DFT results

hcp nickel in P63/mmc, #194, +1.6% uniaxial strain along [1-100] / r2SCAN meta-GGA / electronic density of states near the Fermi level (within about 0.2 eV): 1.573 states/eV per atom / spin polarisation in the vicinity of the Fermi level: -81.42 % / highest spin moment of any atom: 0.698 μ_B / energy difference ΔE with respect to the unstrained lattice: 2.696 meV/atom / uniaxial stress (+ tensile, − compressive): 4.788 GPa [lab value: unstrained Ni (Fm-3m): ordered moment 0.6 μB (for Ni, reduced to saturation at 0 K)]
fcc titanium, +1.5% biaxial strain in the (110) plane / DFT-LDA / electronic density of states near the Fermi level (within about 0.2 eV): 1.787 states/eV per atom / mean carrier speed at the Fermi energy: 3.336 10⁵ m/s
tungsten mononitride (WN) in P63mc, #186, +1.5% biaxial strain in the (0001) plane / GGA-PBEsol / electronic density of states near the Fermi level (within about 0.2 eV): 0.688 states/eV per atom / mean carrier speed at the Fermi energy: 3.848 10⁵ m/s / energy difference ΔE with respect to the unstrained lattice: 6.422 meV/atom / direction-averaged in-plane stress σip (positive for tension): 6.406 GPa
La2NiInSb4 in P-4m2, #115 / r2SCAN meta-GGA / electronic density of states near the Fermi level (within about 0.2 eV): 0.240 states/eV per atom
Pd6Ge2Si in P-6, +1.5% biaxial strain in the (0001) plane / BLYP / electronic density of states near the Fermi level (within about 0.2 eV): 0.218 states/eV per atom
VPtTe4 in P2/m, #10, at 4 GPa / GGA-PBE / electronic density of states near the Fermi level (within about 0.2 eV): 0.562 states/eV per atom / spin polarisation in the vicinity of the Fermi level: 45.74 % / highest spin moment of any atom: 1.833 μ_B
L12 NbRu3 / LDA (VWN) / electronic density of states near the Fermi level (within about 0.2 eV): 1.104 states/eV per atom / mean carrier speed at the Fermi energy: 4.846 10⁵ m/s
C15 ZrV2, -1% biaxial strain in the (110) plane / SCAN / electronic density of states near the Fermi level (within about 0.2 eV): 1.890 states/eV per atom / energy difference ΔE with respect to the unstrained lattice: -0.315 meV/atom / direction-averaged in-plane stress σip (positive for tension): -0.279 GPa